Simulation summary

TMS-functionalized α-cristobalite SiO₂(101) with 2.4 O-TMS and 2.4 OH per nm², N atom (in a molecule with no bond to the surface; bonded to H, N and C; donating an H bond to O) of intact adsorbed benzotriazole, coverage = 0.61/nm2
functional: r²SCAN ΔSCF on r²SCAN+rVV10 geometries
remark: its lab check passed, but had no case like this; one of several forms of this termination
binding energy E_b of the nitrogen 1s level with respect to the vacuum level of the surface without adsorbates (calibrated to one measured line): 406.01 eV

HF₂⁻-induced splitting of SiF₃-Ge(GeH₃)₃ (SiGe model cluster) at its Si–Ge bond under aqueous conditions, 3 additional explicit H₂O, etchant at 1 mol L⁻¹, associative reaction path
functional: ωB97M-V/SMD//B3LYP-D4
remark: this method missed its lab check; no saddle was found, so a constrained structure stands in for it
ΔE‡_el (separated reactants → TS1, Si-F bond formation): -30.3 kJ/mol

hydrogen-terminated silicon (110) with one hydrogen atom on each outermost silicon atom, surface Si atom (bonded to H and 2 Si, and to O of the adsorbate; 1.3 Å above the adsorbate-free surface's top heavy atom) beside reacted H2O2 (split into 2 × OH (on Si)), coverage = 0.80/nm2
functional: r²SCAN+rVV10
remark: other products may be lower
interatomic distance between bonded Si and H atoms: 1.50 angstrom
shortest Si–Si bond length: 2.37 angstrom
longest Si–Si bond length: 2.38 angstrom
r(Si_surf–O_ads): 1.68 angstrom

OH-covered monoclinic HfO₂(-111) (2.3 terminal OH nm⁻², 2.3 bridging OH nm⁻²), band of the scissor of CH2 bonded to Al and C (2 modes per cell) at the reacting site after the step O-H* + AlEt3 → O-AlEt2* + C2H6, A_cell = 1.3 nm²
functional: DFT-PBEsol
remark: not checked against measurements; the product may have lower forms; rough, from few k-points
sum of the two in-plane components of the infrared intensity per cell: 2.8 km/mol

reaction Ni(acac)2* → Ni(acac)* + acac* on Al/Ni-terminated NiAl(110) precovered with 1.8 CH3CH(CH2)CH3 per nm², 1.64 nm² cell, acac: acetylacetonate
functional: harmonic transition-state theory on r²SCAN+rVV10//rev-vdW-DF2
remark: the same calculation in rev-vdW-DF2 missed its lab check on clean surfaces' barriers; the barrier may be far too high, as the top wasn't joined to the reactant; no saddle, as the path falls straight to the products; may be too fast, as any rise to the separated fragments isn't counted
log10 of the forward rate constant in s⁻¹ at 200 °C: 5.1
log10 of the forward rate constant in s⁻¹ at 300 °C: 6.4
log10 of the forward rate constant in s⁻¹ at 400 °C: 7.3
log10 of the reactive uptake coefficient at 300 °C, excluding site blocking by the layer: 0.0

alpha-Al2O3 (R-3c), Ge on Al's site next to Zr on Al's site, charge +1, spin 1/2, about C3 symmetry, nucleus: Zr with 6 O at 2.04 to 2.08 Å, part of the defect, 2.74 Å from the atom with the most spin
functional: DFT-HSE06
remark: this charge is never the stable one
quadrupolar coupling constant of ⁹¹Zr: -23.0 MHz
nuclear quadrupole coupling asymmetry η: 0.00
atomic spin population (Voronoi partitioning): 0.055 electrons
s-orbital spin population in the atom's PAW sphere: 0.002 electrons
p-orbital spin population in the atom's PAW sphere: -0.001 electrons
d contribution to the site's PAW-sphere spin magnetisation: 0.035 electrons

reaction W(CH3)* → W* + CH3* on Si-terminated tetragonal WSi2(112) precovered with 14.5 Si per nm², lateral cell area: 1.24 nm²
functional: r²SCAN+rVV10//rev-vdW-DF2
remark: the same calculation in rev-vdW-DF2 missed its lab check on clean surfaces' barriers; the surface itself rearranges; the search may have missed a lower arrangement of the layer
intrinsic activation energy of the surface step, from the adsorbed reactant: 0.73 eV

reaction AlH3(N(CH3)3)* → AlH2(N(CH3)3)* + H* on Rh(111) precovered with 1.9 acac per nm², 1.57 nm² cell, acac: acetylacetonate
functional: optB88-vdW//rev-vdW-DF2
remark: the same calculation in rev-vdW-DF2 missed its lab check on clean surfaces' barriers
transition-state level on the energy profile, with the gas-phase reactant as zero: -3.52 eV

Be-for-Ti substitution in amorphous Ti₄₇N₃₃O₂₀, averaged over sites
functional: PBEsol on r²SCAN geometries
remark: not checked against measurements; a learned potential made the glass; some hops differ from the host atom's; only 2 sites gave a value; sites were chosen for an easy hop of the host's atom
binding energy with an adjacent titanium vacancy, positive when binding is favorable: 0.06 eV
activation energy of the vacancy hop relative to that of Ti itself (difference in barriers minus vacancy binding): -0.86 eV

IrF₅ adsorbed on the Ir(100) surface
functional: optB88-vdW//rev-vdW-DF2
remark: the same calculation in rev-vdW-DF2 missed its lab check on binding energies
free energy of adsorption with harmonic vibrational contributions at 200 °C and 10 Pa: -2.73 eV
free energy of adsorption with harmonic vibrational contributions at 300 °C and 10 Pa: -2.43 eV
free energy of adsorption with harmonic vibrational contributions at 400 °C and 10 Pa: -2.14 eV

As vacancy in the interfacial region of pseudomorphic Al₀.₂₅Ga₀.₇₅As on GaAs(001), 6.4-Å depth into GaAs relative to interface 1, bonded to 4 Ga atoms
functional: DFT-r2SCAN
remark: one site in one model; one charge is only metastable; the same calculation in HSE06 missed its lab check
ε(+3/+2) − E_VBM, GaAs: -0.16 eV
ε(+3/+1) − E_VBM, GaAs: -0.28 eV
ε(+2/+1) − E_VBM, GaAs: -0.40 eV

zinc blende SiGe, B(Ge)-P(Ge), an ordered alloy, charge 0, Cs symmetry, local vibrational mode: the 2nd highest of 10
functional: DFT-r2SCAN
wave number within the harmonic approximation: 594 cm-1
harmonic vibrational frequency (64-site supercell, single k-point): 602 cm-1
harmonic vibrational frequency with the defect's ¹¹B replaced by ¹⁰B: 618 cm-1

Ti substituting for Sc at the coincidence interface of Al3Sc(111) with Ru(0001), one solute atom per 0.87 nm², matched at 3:13 surface cells, rotated by 16.1°, Ru strained by 2.7% and 2.7%
functional: RPBE
remark: the same calculation in r2SCAN missed its lab check; an idealized interface, with no sites tried inside the Ru; the conductor would break within itself first
Rice-Wang change in cleavage work per impurity atom (negative when embrittling), impurity left on the Al₃Sc side of the cleaved interface: 0.11 eV

gas-phase insertion Ti(N(CH3)2)2Cl2 + SiF2 → Ti(N(CH3)2)2(SiClF2)Cl
functional: ωB97M-V//ωB97X-D3(BJ)
κ_Eckart (highest TS, 100 °C): 1
κ_Eckart (highest TS, 200 °C): 1
κ_Eckart (highest TS, 300 °C): 1
κ_Eckart (highest TS, 400 °C): 1

ZrAl₃ (I4/mmm, No. 139), freestanding NW (wire axis ∥ [100], D = 1.15 nm), D0₂₃ structure, 24 atoms per repeat unit, composition Al₁₈Zr₆
functional: PBEsol on rescaled r²SCAN geometries
remark: this method missed its lab check on elements' work functions
work function Φ: 3.98 eV

zincite (ZnO), point defect Os(Zn), charge +3, spin 1/2, about Cs symmetry, nucleus: Os with 5 O at 1.79 to 2.07 Å, part of the defect and with the most spin
functional: PBEsol on HSE06 geometries
remark: transition-metal guests' couplings missed their lab check; the orbital term is left out, and may be large; the isotropic part lacks core polarization
b(¹⁸⁹Os) (with A∥ = a + 2b): -73.3 MHz

GaAs (F-43m, No. 216), Fe_Ga at the Ga core of the perfect 60° dislocation, Burgers vector 1/2⟨110⟩, line along ⟨110⟩, glide plane (111), core structure: glide set, with a 5/7 ring and a single period, one defect per 16.0 Å of line
functional: HSE06 on r²SCAN geometries
remark: the same calculation in r2SCAN missed its lab check in Si
E_b to the dislocation (q = 0, E_b > 0 attractive): 0.42 eV

the reaction Al(CH3)3* → Al(CH3)2* + CH3* on Al-terminated θ-CuAl2(001) precovered with 3.8 (Cp) per nm², 1.83 nm² cell
functional: harmonic transition-state theory on r²SCAN+rVV10//rev-vdW-DF2
remark: the same calculation in rev-vdW-DF2 missed its lab check on clean surfaces' barriers; the surface itself rearranges; the barrier may be far too high, as the path may not begin at the reactant's lowest pose; the layer rearranges into a higher form than its reference, and a lower one may exist; the search may have missed a lower arrangement of the layer
log10 of the forward rate constant in s⁻¹ at 200 °C: -5.1
log10 of the forward rate constant in s⁻¹ at 300 °C: -2.2
log10 of the forward rate constant in s⁻¹ at 400 °C: -0.2

gaseous SiFBrI2, name: bromofluorodiiodosilane
functional: G0W0@ωB97X-D3(BJ)//ωB97X-D3(BJ)
remark: not checked against measurements
binding energy of occupied level 12, counted from the highest, with levels of like energy grouped: 21.6 eV
binding energy of occupied level 13, counted from the highest, with levels of like energy grouped: 22.4 eV
binding energy of occupied level 14, counted from the highest, with levels of like energy grouped: 25.0 eV
binding energy of occupied level 15, counted from the highest, with levels of like energy grouped: 37.8 eV

amorphous Ga-Zn-O with Ga:Zn = 5:1, Ga atom (with a share of the trapped electrons; neighbours O at 1.85, 1.90, 1.98 and 2.34 Å; nearest metal Ga at 2.39 Å; 4.15 Å from the defect) at interstitial H (charge -1; as a hydroxyl; nearest metals Ga at 2.4 Å, Zn at 2.5 Å, Zn at 2.5 Å, Ga at 2.6 Å and Ga at 2.7 Å)
functional: r²SCAN ΔSCF
remark: not checked against measurements; a learned potential made the glass; metals trap two of the electrons; includes a lasting rearrangement of the glass; without the cell's charged background, about 0.2 eV higher per unit of positive charge
Ga 2p chemical shift in binding energy, referenced to the average of all Ga sites in the defect-free film: -0.43 eV

monoclinic ZrO₂ (P2₁/c, No. 14), La(Zr)-N(O), charge -1, spin 1/2, on the O site with 4 Zr at a mean 2.21 Å, about C1 symmetry, nucleus: Zr with 6 O at 2.05 to 2.36 Å and 1 N at 2.19 Å, 2.19 Å from the atom with the most spin
functional: DFT-HSE06
remark: this charge is never the stable one
quadrupolar coupling constant of ⁹¹Zr: -30.8 MHz
nuclear quadrupole coupling asymmetry η: 0.34
atomic spin population (Voronoi partitioning): -0.004 electrons
s-orbital spin population in the atom's PAW sphere: -0.002 electrons
d contribution to the site's PAW-sphere spin magnetisation: -0.004 electrons
f-projected spin magnetization within the atom's PAW sphere: 0.001 electrons

rhombohedral Bi₂Se₃, point defect Hᵢ
functional: r²SCAN+rVV10 with HSE06 band edges + a hydrogenic model with r²SCAN's band mass
remark: a lower state may be missing; spin-orbit coupling matters here, and is left out; this method missed its lab check
(0/+1) defect level above the top of the valence band: 0.81 eV
(0/+1) defect level below the bottom of the conduction band: 0.00 eV

bare Ti(0001) slab, O atom (in CH3O; bonded to C, and to 3 Ti of the surface) of reacted MeOH (split into CH3O (on Ti) and H (on Ti)), coverage = 0.84/nm2
functional: RPBE ΔSCF on r²SCAN+rVV10 geometries
remark: its lab check passed, but had no case like this; other products may be lower
O 1s BE (vs. E_F, one-point calibration to experiment): 532.38 eV

SnCu₃ (Pmmn, No. 59), D0a structure, cell setting with b the shortest and a the longest axis
functional: RPBE
unit-cell parameter a: 5.606 angstrom
cell parameter along the b axis: 4.384 angstrom
lattice parameter c: 4.918 angstrom
measured: a = 4.32, b = 5.49, c = 4.74 Å (diffraction, on the paper's own axes)

2H-AlN, Li(Al)-Li(Al), charge -1, spin 1/2, about C1 symmetry, nucleus: N with 4 Al at 1.88 to 1.90 Å, 3.48 Å from the atom with the most spin
functional: DD-PBE0 on HSE06 geometries
remark: the ground state is unsure
isotropic ¹⁴N hfcc: 4.87 MHz
nitrogen-14 anisotropic hyperfine parameter (A∥ − a)/2: 1.28 MHz
¹⁴N quadrupole coupling constant e²qQ/h: 0.20 MHz
atomic spin population (Voronoi partitioning): 0.022 electrons

the aqueous cleavage of the Si-C bond of Si(OH)3-CH3 (a cluster model of a low-k organosilicate) by F⁻, 4 further explicit waters, etchant at 1 mol/L, associative path
functional: LC-ωPBE-D3(BJ)/SMD//B3LYP-D4
remark: this method missed its lab check; the change with temperature is unreliable
decadic logarithm of the Eyring–Polanyi rate per bond in s⁻¹ at 80 °C with etchant at 1 mol dm⁻³: -14.5

the reaction NH3* → NH2* + H* on Al/Co-terminated CoAl(110) precovered with 6.6 AlCl per nm², 0.91 nm² cell
functional: optB88-vdW//rev-vdW-DF2
remark: the same calculation in rev-vdW-DF2 missed its lab check on clean surfaces' barriers; any barrier to entering the layer is left out
transition-state level on the energy profile, with the gas-phase reactant as zero: 0.24 eV

amorphous oxide with a metal composition of In:Ga:Zn = 1:2:1, O atom (neighbours Ga at 1.85 Å (which has 4 O), Ga at 2.08 Å (5 O), In at 2.12 Å (5 O); 2.16 Å from the defect) at an O vacancy (charge +2; the missing O was bonded to 1 In and 3 Ga; nearest metals In at 2.0 Å, Ga at 2.3 Å, Ga at 2.3 Å, Ga at 2.6 Å and Ga at 3.4 Å)
functional: LAK ΔSCF on r²SCAN geometries
remark: not checked against measurements; a learned potential made the glass; includes a lasting rearrangement of the glass; without the cell's charged background, about 0.2 eV higher per unit of positive charge
O 1s chemical shift in binding energy, referenced to the average of all O sites in the defect-free film: 0.48 eV

polar Pca2_1 Hf₀.₅Zr₀.₅O₂(001) slab between two RuAl(110) electrodes held at the same potential, 8 cation planes thick, ordered alloy, CsCl-type RuAl strained to fit the film, abrupt single-domain model, polarization counted from cubic fluorite, with 1/2 O removed and 1/2 N added for each outermost cation at its top interface, polarized toward the top interface, at the interface that the polarization points toward
functional: r²SCAN+rVV10
remark: not checked against measurements
N_contacts/A for O(film)–Ru(electrode): 2.5 per nm²
length of the shortest contact between oxygen in the film and ruthenium in the electrode: 2.13 angstrom
⟨d⟩ of O(film)–Ru(electrode) contacts: 2.17 angstrom
N_contacts/A for N(film)–Ru(electrode): 7.6 per nm²
length of the shortest contact between nitrogen in the film and ruthenium in the electrode: 2.14 angstrom
⟨d⟩ of N(film)–Ru(electrode) contacts: 2.18 angstrom

cubic Y₂O₃ (Ia-3, No. 206), point defect Si(Y), 6-coordinate Y site, mean Y–O bond length 2.28 Å, spin-only moments 0 μB (charge -1) and 1 μB (charge -2), charge -2 in a higher-lying local minimum
functional: DD-r²SCAN
remark: it has rearranged away from the named sites; from an extrapolated curve; such barriers missed their lab check, and real ones can be far lower
nonradiative electron capture barrier in the Marcus approximation, charge state -1 before capture: 0.12 eV

GaAl3P4 (P-43m), S on P's site, an ordered alloy
functional: DFT-r2SCAN
Bader charge on S for defect charge state q = +1: -1.51 e

Ga dangling bond (backed by two As and one O) with added SH near the interface of Al2O3 on cation-terminated In0.5Ga0.5As(001), 0.3 Å deep in In₀.₅Ga₀.₅As, measured from interface 2, its cation-terminated (001) bottom face adjoining Al₂O₃
functional: DFT-HSE06
remark: one site in one model; the passivant also bonds to other atoms
net spin magnetic moment in charge state -2: 0.00 μB